When Cs2RbGaOS2 [P2_1/c, #14] is calculated with HSE06, the lattice thermal conductivity along the a axis at 300 K from the Boltzmann transport equation with HSE06 is 0.33 W m⁻¹ K⁻¹, the lattice thermal conductivity along the b axis at 300 K from the Boltzmann transport equation with HSE06 is 0.27 W m⁻¹ K⁻¹, the BTE-predicted c-direction phonon thermal conductivity κ_ph at 300 K in HSE06 is 0.34 W m⁻¹ K⁻¹, the phonon mean free path at which the normalized cumulative κ_L reaches 0.5 (BTE with HSE06, T = 300 K) is 5.4 nm, the isotopically pure mean κ_L at 300 K (HSE06, BTE) is 0.31 W m⁻¹ K⁻¹ and the fraction of the scattering of heat-carrying phonons arising from four-phonon (4ph) processes in an HSE06 Boltzmann transport calculation at 300 K is 22.9 %.
When CaHfZrN3 [P-3m1, #164] is calculated with r2SCAN, the net spin moment is 0.00 Bohr magnetons per atom.
When K6Ca4Mn10Sn3Sb7 [P4mm] is calculated with r2SCAN, the max. atomic moment is 4.23 μB, the μ_0M is 0.00 T, the Fermi-level spin polarization magnitude is 0.00 % and the min(E_non-FM) − E_FM is -221 meV per magnetic atom.
When Lu2WO6 [P2/c] is calculated with r2SCANh, the computed electronic band gap is 4.48 eV.
When KNaCaSiS4 [Cc, #9] is calculated with Boltzmann equation in r2SCAN, the coherence fraction κ_C/(κ_P + κ_C) at 300 K from r2SCAN BTE calculations is 15.01 %, the highest-to-lowest directional ratio of lattice thermal conductivity κ_l at 300 K obtained by solving the BTE with r2SCAN force constants is 1.55, the worst-direction phonon thermal conductivity k_ph at 300 K (Boltzmann transport, r2SCAN) is 1.20 W m⁻¹ K⁻¹, the average phonon broadening relative to mode frequency at 300 K from the BTE with the r2SCAN functional is 2.19 % and the isotropic average of the lattice thermal conductivity at 300 K at the r2SCAN level is 1.52 W m⁻¹ K⁻¹.
We ran r2SCAN on V6RhGa [Pm-3, #200] and found that its computed electronic band gap is 0.00 eV.
When MgTi6N8 [Fm-3m, #225] is calculated with r2SCAN, the net spin moment is 0.00 Bohr magnetons per atom.
We ran r2SCAN on the (0001) InNb3S6 surface [P-62m, #189] and found that its E_vac − E_F is 4.67 eV.
When La3RuON4 [P4/mbm, #127] is calculated with r2SCAN+rVV10, the computed electronic band gap is 0.00 eV.
We ran r2SCAN on AgP2 [P21/c] and found that its computed electronic band gap is 0.81 eV.
We ran PBEsol on V2Be5B4 [Fmmm, #69] and found that its atomic volume is 8.1 Å³/atom.
When Pd3Bi5Te [P3m1, #156] is calculated with anisotropic Eliashberg theory in r2SCAN, the anisotropic Migdal–Eliashberg critical temperature T_c calculated with r²SCAN is 0.4 K.
When BaTi2O3F4 [C2/m, #12] is calculated with r2SCANh, the high-frequency dielectric constant ε_∞ is 3.52, the frequency of the lowest Γ-point optical mode is 68 1/cm and the max. Gamma-point phonon frequency (incl. LO/TO splitting) is 1002 1/cm.
We ran HSE06+D3 on Ba2Mg3CdAs4 [P-4m2, #115] and found that its enthalpy of formation is -1.03 eV per atom.
We ran r2SCAN on Zn2PtO4 [P2/c, #13] and found that its net spin moment is 0.00 Bohr magnetons per atom.
When the (100) surface of Pb4Sn2TaAsO13 [Pmn21] is calculated with r2SCAN, the surface formation energy is 0.90 J m⁻².
We ran PBEsol on CoNi3H8 [Pm-3m] and found that its K_0 is 190 GPa.
We ran r2SCAN+U on CrO2 (chromium dioxide) [P-31m, #162] and found that its atomic volume is 9.3 Å³/atom. Measurements on CrO2 (P42/mnm) find a volume of 9.50 Å³/atom (diffraction).
When NaPb2Mn2V3O12 [I-42d, #122] is calculated with r2SCAN+U, the shear modulus of elasticity is 39 GPa and the Young's modulus of elasticity is 104 GPa.
When LiCu2Bi8Sb [P3m1, #156] is calculated with HSE06, intrinsic part, bands filled at 300 K, the intrinsic spin Hall conductivity calculated with HSE06 is 739 ħ/e S/cm and the collinear spin Hall conductivity from HSE06 with spins parallel to the spin current is 113 ħ/e S/cm.
When the (010) ZnIn2As2I2 surface [Pmn2_1, #31] is calculated with r2SCAN+rVV10, the VBM depth below vacuum is 6.41 eV.
When the (11-20) surface of MgCdInAsSe2 [P3m1] is calculated with r2SCAN, the VBM depth below vacuum is 5.73 eV.
When Cs2RbH3 [P-3m1, #164] is calculated with PBEsol, the atomic volume is 24.7 Å³/atom.
When Al5Rh(BO3)6 [P-3, #147] is calculated with r2SCAN, the density is 4.03 g/cc, the energy above the convex hull of competing phases is 6 meV per atom and the energy of cohesion is 6.47 eV per atom.